Calculated properties

| compound | space group | system | experiment | functional | remark | result |
|---|---|---|---|---|---|---|
| Yb$_2$Ni$_{12}$P$_7$ | P$\bar{6}$, hexagonal | Se$_{P}$ defect (3-fold site), substituted fraction x = 1/14 | - | HSE | doubtful: the average over energy may be far from the value at the Fermi level itself, and can even change the other way | average DOS within approximately ±0.4 eV of the Fermi level 0.418 states/eV per atom |
| Ti$_5$AlSn$_2$ | I4/mcm, tetragonal | - | - | PET-OMat-S (machine-learned potential) | - | V/N 18.1 Å^3/atom |
| Sc$_4$Ag$_2$ZnGa(11$\bar{2}$0) surface | R$\bar{3}$m, rhombohedral | 11.8 Å thick film | - | LDA | doubtful: it includes the strain energy of another functional's geometry | surface energy per unit area 1.44 J m⁻² |
| TaNb$_4$CN$_4$(110) surface | I4mm, tetragonal | 4.4 Å thick film | - | GGA-PBEsol | - | surface energy per unit area 1.43 J m⁻² |
| PbN2S2 | P212121 | neutral N vacancy (1-fold site), 40-atom cell, from the pure elements | - | r²SCAN | doubtful: it includes the strain energy of another functional's geometry | formation energy 0.06 eV |
| CoCu | R3m, rhombohedral | - | - | EAM (force field) | - | bulk elastic modulus 140 GPa |
| CaAl2Si2-type BaMg2As2 | P-3m1 | (11-20) surface, 11.2 Å film | - | HSE12s+SOC | - | theoretical energy gap 1.60 eV |
| delta-WC | - | La$_{W}$ defect, substituted fraction x = 1/18 | - | r²SCAN | - | a-axis length 2.950 Å; unit-cell edge length c 2.856 Å; average distance from the impurity site to the 6 nearest atoms 2.402 Å; ΔV/V (per-atom volumes) 3.318 % |
| Cd$_3$Zn$_5$S$_2$Te$_6$ | Cm, monoclinic | Au$_{Cd}$ defect (next to 1 S and 3 Te), substituted fraction x = 1/6 | - | HSE | doubtful: it includes the strain energy of another functional's geometry | substitution energy E$_{sub}$ 1.72 eV |
| K$_3$Sb$_2$(110) surface | C2/c, monoclinic | 19.3 Å thick film | - | r²SCAN | - | nearest-neighbor distance averaged over all atoms 3.245 Å; vertical distance between the film's topmost and bottommost nuclei 17.02 Å; shortest interatomic distance 2.842 Å |
| BaFe2Se4 | I4/m | (101) surface, 12.9 Å film | - | GGA-PBEsol | not the ground state; doubtful | WF 4.78 eV |
| Sc$_6$Ru$_5$Fe | Immm, orthorhombic | Sc$_{Ru}^{0}$ defect (site 2 of 3), 24-site supercell, all Δμ = 0 relative to the elemental phases | - | GGA-PBEsol | - | formation energy 0.85 eV |
| Ni$_2$SiO$_4$ spinel | - | - | Ni2SiO4 (Pnma): ordered moment = 2.03 μB (for Ni, 2 K, neutron powder diffraction) | DD-RSH-CAM | - | theoretical maximum bandgap in the neighbourhood of the Fermi energy 6.189 eV; theoretical E$_{gap}$ (HOMO-LUMO) 6.189 eV; largest local magnetic moment (spin contribution) 1.840 μB |
| V$_4$Cr$_5$(110) surface | I4/mmm, tetragonal | 18.3 Å thick film | - | GGA-PBEsol | - | surface energy per unit area 3.15 J m⁻² |
| PdNiGe$_2$ | P2$_1$/m, monoclinic | - | - | OFR2 | - | average DOS within approximately ±0.4 eV of the Fermi level 0.336 states/eV per atom |
| InAl$_3$P$_3$As(010) surface | Cm, monoclinic | 4.0 Å thick film | - | N12-SX | - | theoretical smallest valence-to-conduction band gap at the same k-point 2.988 eV |
| LiCuAg$_3$Zn$_4$ | Imm2, orthorhombic | - | - | SevenNet-0 (machine-learned potential) | - | Hill-averaged shear modulus G$_H$ 11.41 GPa; Hill-averaged Young's modulus 32.64 GPa; highest Γ-point phonon frequency of the simulation cell 315.7 cm^-1; formation energy referenced to the I4/mmm phases of LiAg$_4$Zn$_4$ and LiCu$_4$Zn$_4$ 12.64 meV atom⁻¹; ν$_{VRH}$ 0.431; polycrystalline longitudinal elastic wave velocity v$_l$ 3.449 km/s |
| Pt$_3$Pd$_2$Ga(010) surface | C2/m, monoclinic | 4.2 Å thick film | - | HISS | - | theoretical energy gap 0.00 eV |
| TaNb14Ir | Cmmm | neutral Nb vacancy (site 3 of 6), 32-atom cell | - | r²SCAN | - | average nearest-neighbor outward relaxation at the defect site -0.048 Å; largest displacement of a host atom 0.136 Å |
| CdI$_2$ | R$\bar{3}$m, rhombohedral | sheet, 2 monolayers | - | r²SCAN+D3(BJ) | - | cleaving energy 0.20 J m⁻² |
| AlGa4NP4 | Cm | - | - | GGA-PBEsol | - | formation energy -0.42 eV/atom |
| CsCl-type RhAl | - | Re$_{Rh}$ defect, substituted fraction x = 1/16 | - | GGA-PBEsol | - | average DOS within approximately ±0.4 eV of the Fermi level 0.230 states/eV per atom |
| chalcopyrite CuGaTe2 | I-42d | Sb substituting for Ga, 1 in 10 | - | r²SCAN+rVV10 | - | substitution energy E$_{sub}$ 2.00 eV |
| ZrNb$_2$CN$_2$ | P$\bar{3}$m1, trigonal | - | - | r²SCAN+rVV10 | - | average DOS within approximately ±0.4 eV of the Fermi level 0.368 states/eV per atom |
| TiVMoCo(110) surface | P4mm, tetragonal | 6.4 Å thick film | - | GGA-PBEsol | - | WF 4.51 eV |
| Ge$_2$HfTiO$_6$(11$\bar{2}$0) surface | R3m, rhombohedral | 5.6 Å thick film | - | HISS | - | theoretical smallest valence-to-conduction band gap at the same k-point 4.312 eV |
| Sr$_2$Ni$_4$Mg$_5$Zn | Cmmm, orthorhombic | - | - | r²SCAN | doubtful: the cell and its end members may not have kept one structure | formation energy referenced to the P6/mmm phases of SrNi$_2$Zn$_3$ and SrNi$_2$Mg$_3$ -0.889 meV atom⁻¹ |
| InAl3PAs3 | P3m1 | (11-20) surface, 4.0 Å film | - | r²SCAN | - | ionization energy 5.90 eV |
| InGaAl3O8 | Cm | - | - | rMS-RPBEl | - | average DOS within approximately ±0.4 eV of the Fermi level 0.416 states/eV per atom |
| CaTi$_2$WO$_8$(100) surface | C2/m, monoclinic | 10.5 Å thick film | - | HSE | - | theoretical smallest valence-to-conduction band gap at the same k-point 3.369 eV |
| NaPS$_3$ | P2$_1$/m, monoclinic | As$_{S}$ defect (site 3 of 5), substituted fraction x = 1/24 | - | LDA | doubtful | theoretical maximum bandgap in the neighbourhood of the Fermi energy 0.797 eV |
| Cd3Hg2Se2Te3 | Cm | - | - | GGA-PBEsol | - | formation energy -0.32 eV/atom |